DFT results

crystal & space group & system & method & remark & result & experiment \\
\hline
Hf2SnPtS8 & P2/m & -1.6% uniaxial strain along [100] & HSE06@PBE & - & theoretical band gap 1.49 eV & - \\
Li4AsH & I41/a & -2.25% uniaxial strain along [001], other dimensions held & r²SCAN+D3(BJ)-ATM & - & theoretical band gap 1.28 eV & - \\
GeSi7 & P-43m & -3.6% biaxial strain in the (001) plane & PBE & doubtful: the gap is so narrow that the bands may be crossed or inverted & theoretical smallest direct gap 0.100 eV & - \\
Al4AsSb3 & Cm & +1.5% biaxial strain in the (010) plane & PET-OMat-S (machine-learned potential) & - & volume 29.0 Å³/atom & - \\
rutile ruthenia & - & - & MACE-MPA-0 (machine-learned potential) & - & volume 11.0 Å³/atom & volume = 10.46 Å³/atom (diffraction) \\
sodium lithium barium arsenide NaLiBa$_{2}$As$_{2}$ & P$\bar{6}$2m & (10$\bar{1}$0)-plane biaxial strain: +1.5% & PBE & - & hole mass (harmonic mean over directions) 0.265 m_e; energy relative to the unstrained cell 2.218 meV/atom; mean in-plane stress, positive in tension 0.827 GPa & - \\
NbCr intermetallic & R$\bar{3}$m & - & PBEsol & - & theoretical band gap 0.00 eV & - \\
lithium tin molybdenum oxide Li$_{2}$SnMoO$_{6}$ & R3 & - & PET-OMAD-S (machine-learned potential) & - & lowest optical phonon at the zone centre (negative if imaginary) 161.0 cm⁻¹ & - \\
dilithium sulfate & Fddd & - & r²SCAN & - & mean electron mass 0.61 m_e & - \\
gallium indium antimonide Ga$_{3}$InSb$_{4}$ & P3m1 & - & PBEsol & - & energy of formation -0.09 eV/atom & - \\
HfZrI$_{4}$Cl$_{4}$ & P2 & - & SevenNet-l3i5+D3(BJ) (machine-learned potential) & - & energy of formation -1.57 eV/atom & - \\
calcium lead tin fluoride Ca$_{2}$PbSnF$_{8}$ & P4mm & - & PBE+D3(BJ) & - & hole mass (harmonic mean over directions) 2.228 m_e & - \\